Computed values

Q: What does SevenNet-l3i5 (machine-learned potential) give for hexagonal WRh₃ [P6₃/mmc, hexagonal] (+1% biaxial strain in the (0001) plane)?
A: The strain energy E_s is 3.771 meV per atom and the mean in-plane stress (negative in compression) is 4.046 GPa.

Task: estimate the GGA-PBE result for zircon-type ZrSiO₄ (-4.5% uniaxial strain along [110], other dimensions held).
Answer: lowest q = 0 optical phonon frequency ν_opt (minus sign if imaginary) 95.26 cm^-1, average high-frequency dielectric constant 4.144 and long-wavelength index of refraction (isotropic average) 2.036
Experimentally, unstrained ZrSiO4 (zircon, I41/amd) has an electronic permittivity of 3.84 (at optical frequencies, approximate) and a refractive index of 1.923 (at 589 nm, approximate).

Q: What does r²SCAN give for orthorhombic Ag₃CuIn₈ [C222, orthorhombic] (-3% biaxial strain in the (001) plane)?
A: The longest In bond length in the first coordination shell is 3.858 angstrom and the out-of-plane strain normal to (001) is 1.904 %.

Task: estimate the AM05 result for orthorhombic Ti₃CoPd₂Ge₃ [Amm2, orthorhombic].
Answer: density of states N(E) averaged over approximately E_F ± 0.2 eV 0.770 states/eV per atom

Task: estimate the SevenNet-0 (machine-learned potential) result for ZnHgSeTe [Pmm2] (+1% biaxial strain in the (100) plane).
Answer: average volume per atom 30.3 Å³ per atom

Q: What does GGA-PBE give for a 2D slab of ordered InTe₀.₂₅Se₀.₂₅S₀.₅ (+2% uniaxial strain in its plane, at right angles to a shortest lattice vector)?
A: The computed band gap E_g is 1.23 eV.

Task: estimate the GGA-PBEsol result for tetragonal Cu₂HfVO₄ [P4/mmm, tetragonal] (at 4 GPa).
Answer: net magnetic moment μ 0.28 Bohr magnetons per atom

Task: estimate the GGA-PBE result for rhombohedral PrFe₃Ni₇ [R3̄c, rhombohedral].
Answer: formation energy from the elements 0.16 eV/atom

Task: estimate the optB88-vdW result for HfSiC2 [R3m] (remark: doubtful).
Answer: m_h* (harmonic average over directions) 1.280 m₀

Task: estimate the GGA-PBEsol result for hexagonal MoRuSi [P6̄2m, hexagonal].
Answer: formation energy from the elements -0.38 eV/atom

Task: estimate the GGA-PBE result for monoclinic ordered In₀.₇₅Ga₀.₂₅N [Cm, monoclinic] (-2.4% biaxial strain in the (001) plane).
Answer: strain energy E_s 12.11 meV per atom and mean in-plane stress (negative in compression) -5.536 GPa

Q: What does GGA-PBE give for monoclinic BaMg₂Al₂ [Cm, monoclinic]?
A: The unit cell dimension a is 13.66 angstrom, the unit cell dimension b is 4.472 angstrom, the c-axis length is 10.29 angstrom, the D_calc is 2.867 g/cm^3, the average nearest-neighbor distance ⟨d_NN⟩ is 2.941 angstrom and the conventional unit cell angle β is 117.9 °.

Task: estimate the LDA result for SrCaHf2O6 [Imm2].
Answer: average volume per atom 12.6 Å³ per atom

Task: estimate the GGA-PBEsol result for HfZn3 [P63/mmc].
Answer: density of states N(E) averaged over approximately E_F ± 0.2 eV 0.410 states/eV per atom

Task: estimate the r²SCAN result for RuCuAl4 [Cmmm] (-1.5% biaxial strain in the (100) plane).
Answer: longest Al bond length in the first coordination shell 3.132 angstrom and out-of-plane strain normal to (100) 1.286 %

Task: estimate the LDA result for trigonal WNbS₂Se₂ [P3m1, trigonal] (+2.4% biaxial strain in the (0001) plane, other dimensions held).
Answer: density of states N(E) averaged over approximately E_F ± 0.2 eV 0.481 states/eV per atom

Task: estimate the GFN1-xTB (tight binding) result for orthorhombic TaWMo₂S₈ [Pmm2, orthorhombic] (+0.8% uniaxial strain along [001]).
Answer: average volume per atom 17.2 Å³ per atom

Q: What does GGA-PBEsol give for double perovskite Cs2AgInF6 [Fm-3m]?
A: The average volume per atom is 18.3 Å³ per atom.

Q: What does GGA-PBEsol give for Au4PF [P-43m]?
A: The average volume per atom is 21.9 Å³ per atom.

Task: estimate the GGA-PBE result for a 2D slab of Ni₂PClBr₂.
Answer: net magnetic moment μ 0.21 Bohr magnetons per atom

Task: estimate the GGA-PBEsol result for orthorhombic Mg₃Cu₅ [C222, orthorhombic].
Answer: formation energy from the elements -0.01 eV/atom

Task: estimate the HSE result for tetragonal ordered PbZr₀.₅Ti₀.₅O₃ [P4mm, tetragonal].
Answer: computed band gap E_g 3.74 eV

Task: estimate the GGA-PBE result for rhombohedral Mn₃Cu₂O₅ [R3̄m, rhombohedral].
Answer: formation energy from the elements -1.01 eV/atom

Q: What does GGA-PBEsol give for tetragonal CuAgAl₂Se₄ [I4̄, tetragonal] (+1% biaxial strain in the (001) plane)?
A: The electron effective mass is 0.11 m₀.

Q: What does LDA give for Ga2MnSi [Fm-3m] (on the lattice of Ni2MnSi)?
A: The density of states N(E) averaged over approximately E_F ± 0.2 eV is 0.836 states/eV per atom, the avg. Fermi velocity v_F is 4.050 10⁵ m/s and the largest single-site spin moment (m_max) is 0.000 μB.

Q: What does GGA-PBEsol give for BaCaNI [Pmm2]?
A: The formation energy from the elements is -1.06 eV/atom.

Q: What does RPBE give for L10 NiPt [P4/mmm] (spins alternating (110) planes)?
A: The net magnetic moment μ is 0.00 Bohr magnetons per atom.
When NiPt (disordered, Fm-3m) is measured, the saturation moment per atom is 0.25 μB (disordered, vibrating sample magnetometer).

Q: What does GGA-PBEsol give for cubic perovskite BaZrO₃ (started as P4mm)?
A: The structural energy difference relative to the Pm3̄m form is 0.01 meV per atom, the Poisson's ratio (Hill) is 0.247, the v_L (polycrystal) is 6.875 km/s, the S-wave velocity of the polycrystalline material is 3.983 km/s and the elastic Debye temperature θ_D is 537.0 K.
Experiment gives BaZrO3 (Pm-3m) a Poisson's ratio of 0.237 (polycrystal, 96% dense, 298 K) and a Debye temperature of 544 K (from elastic constants, ultrasonic pulse echo).

Q: What does GFN1-xTB (tight binding) give for trigonal CSi₂ [P3̄m1, trigonal] (+0.75% uniaxial strain along [11-20]) (remark: doubtful: it relaxed to a cell whose proportions differ from the given one's by over 8%)?
A: The density of states N(E) averaged over approximately E_F ± 0.2 eV is 0.154 states/eV per atom, the strain energy E_s is 0.364 meV per atom and the uniaxial stress σ (positive in tension) is 1.302 GPa.

Q: What does r²SCAN give for epsilon-Ti₂N [P4₂/mnm, tetragonal] (-2.4% biaxial strain in the (001) plane, other dimensions held)?
A: The density of states N(E) averaged over approximately E_F ± 0.2 eV is 0.440 states/eV per atom, the strain energy E_s is 25.39 meV per atom and the mean in-plane stress (negative in compression) is -14.20 GPa.

Q: What does LDA give for ScCdInO4 [R3m]?
A: The unit cell dimension a is 3.424 angstrom, the c-axis length is 27.55 angstrom, the D_calc is 5.987 g/cm^3 and the average nearest-neighbor distance ⟨d_NN⟩ is 2.088 angstrom.

Task: estimate the GGA-PBE result for orthorhombic PbZrO₃ [Amm2, orthorhombic].
Answer: unit cell dimension a 4.153 angstrom, unit cell dimension b 5.914 angstrom, c-axis length 6.067 angstrom, D_calc 7.720 g/cm^3, average nearest-neighbor distance ⟨d_NN⟩ 2.104 angstrom and shortest Pb nearest-neighbour distance 2.366 angstrom
Experiment gives PbZrO3 (Amm2) a = 4.134, b = 5.89, c = 5.897 Å (diffraction, on the paper's own axes). Experiment gives PbZrO3 (Pbam) a density of 8.3 g/cm³.